Compound; Space group; Theory; Remark; Result; lab value
OsAl2; #139; DFT (PBE); -; average volume per atom 14.1 Å³/atom; -
inverse spinel nickel ferrite; #74; r²SCAN+U; without LO-TO splitting; highest-frequency Γ mode without LO–TO splitting 701 cm⁻¹; NiFe2O4 (spinel, Fd-3m): highest zone-centre phonon 700 cm⁻¹ (powder, Raman)
manganese aluminate spinel; -; MS2; -; "modulus of elasticity in shear (isotropic) 78.0 GPa; effective isotropic Young modulus Y 207 GPa; polycrystalline Poisson's ratio ν 0.325; elastic stiffness constant C11 273 GPa; elastic stiffness constant C12 159 GPa; elastic stiffness constant C13 159 GPa"; shear modulus 88.7 GPa (single crystal, Brillouin scattering), C11 271.3 GPa (single crystal, Brillouin scattering), C12 164.8 GPa (single crystal, Brillouin scattering)
penroseite (nickel diselenide); -; DFT (PBEsol); -; Ni spin moment 0.00 μB; -